When Li6Si2O7 (space group P-421m) is calculated with DFT-r2SCAN, the atomic volume is 9.5 Å3/atom. Experiment gives it a volume of 9.68 Å³/atom (diffraction).

We ran DFT-r2SCAN on RuO2 (space group P42/mnm, no. 136) (at 300 K) and found that its 3rd-order/2nd-order force ratio in percent for thermal displacements with classical statistics is 14, its % of heat-carrying phonon scattering from 4ph processes is 3 and its coherence contribution to lattice thermal conductivity in percent is 0.00.

We ran r2SCAN and r2SCAN+rVV10 on Cs2AgTaS4 (space group Fddd, no. 70) and found that its maximum polar LO phonon wavenumber is 421 cm^-1.

When NH4MnAs3S6 (space group R3, no. 146) is calculated with DFT-r2SCAN, the shortest N–H bond length is 1.02 angstrom, the shortest As–S bond length is 2.18 angstrom and the shortest Mn–S bond length is 2.51 angstrom.

We ran DFT-r2SCAN on BaYInO4 (space group P21/c, no. 14) (at 300 K) and found that its frequency below which phonons contribute 50% of κL in 100 nm grains is 52 cm^-1 and its frequency below which phonons contribute 90% of κL in 100 nm grains is 200 cm^-1.

We ran DFT-r2SCAN on SrHo2O4 (space group Pnma, no. 62) and found that its shortest Ho–O bond length is 2.20 angstrom and its shortest Sr–O bond length is 2.60 angstrom.

We ran r2SCAN+U+rVV10 and HSE06 on TiBr3 (space group P-1, no. 2) and found that its maximum polar LO phonon wavenumber is 332 cm^-1.

When BiTa7O19 (space group P6322, no. 182) is calculated with DFT-r2SCAN, the static dielectric constant ε0 is 55.1.

When holes in Ge3SeS2 (space group P21/m, no. 11) is calculated with r2SCAN with spin–orbit coupling (remark: The undoped crystal's own electrons and holes change the coefficient by 10 μV/K or more up to 10¹⁸ per cm³ at 600 K and up to 10¹⁹ at 900 K, and the second set's often at heavier doping and lower temperature too. Those values, of which some even have their sign reversed, hang on the gap, and on giving electrons and holes the same relaxation time. r2SCAN usually makes a gap too narrow. HSE06 gives these bands a gap of 0.88 eV), the highest power factor normalised by the relaxation time at 600 K with a Seebeck coefficient of magnitude no less than 100 microvolts per K is 13 ×10¹⁰ W/(m K² s).

When La2ScAlO6 (space group P21/c, no. 14) is calculated with DFT-r2SCAN, the root-mean-square displacement of lanthanum atoms along a at 298 K is 0.068 angstrom, the r.m.s. amplitude of vibration of lanthanum parallel to the b axis at 298 K is 0.073 angstrom, the rms displacement of La along c at 298 K is 0.068 angstrom, the root-mean-square displacement of scandium atoms along a at 298 K is 0.058 angstrom, the r.m.s. amplitude of vibration of scandium parallel to the b axis at 298 K is 0.059 angstrom and the rms displacement of Sc along c at 298 K is 0.059 angstrom.

We ran HSE06 with spin–orbit coupling on Cu4Al (space group P213, no. 198) and found that its intrinsic carrier concentration at 300 K is 3.1e+21 per cm³, its intrinsic carrier concentration at 600 K is 3.1e+21 per cm³ and its intrinsic carrier concentration at 900 K is 3.1e+21 per cm³.

We ran DFT-r2SCAN on RbPt2S3 (space group R-3m, no. 166) and found that its average Rb vibrational frequency ωav is 63 cm^-1, its average Pt vibrational frequency ωav is 129 cm^-1 and its average S vibrational frequency ωav is 296 cm^-1.